Calculated properties

With HSE06, we obtain for the (100) surface of SnPbSeTe in P4/nmm (6.6 Å film) a calculated minimum direct band gap of 0.944 eV.
Calculations on a (112̄0) slab of α-lithium gallate in R3̄m, no. 166 (8.7 Å slab) with HSE06@PBE yield a calculated minimum direct band gap of 4.293 eV. As measured, LiGaO2 (Pna21) has an optical gap of 5.6 eV (at an unstated temperature, on a sample made by ion exchange).
Calculations on a sheet of BiSbTe3 in R3m (2 layers) with PBE+D3(BJ) yield a calculated minimum direct band gap of 0.481 eV.
With r2SCAN, we obtain for a (100) slab of As₂MgO₆ in P4₂/mnm, no. 136 (8.9 Å slab) a calculated minimum direct band gap of 2.294 eV.
Calculations on 2H-copper gallium oxide with B3LYP+D4 yield a calculated minimum direct band gap of 4.228 eV. When CuGaO2 (Pna21) is measured, the band gap is 1.47 eV (powder, diffuse reflectance absorption edge).
Calculations on titanium trisulfide in P2₁/m, no. 11 with HSE06 yield a calculated minimum direct band gap of 1.116 eV. Measurements on it find a band gap of 1.07 eV (optical absorption).
Calculations on a sheet of Bi2Sb2Se3STe2 in Pm (2 layers) with HSE06+D3(BJ) yield a calculated minimum direct band gap of 1.065 eV.
Calculations on a sheet of beta-InSe in P63/mmc (3 layers) with r²SCAN+rVV10 yield a calculated minimum direct band gap of 1.294 eV. As measured, bulk InSe (P63/mmc) has a band gap of 1.27 eV (300 K, optical absorption).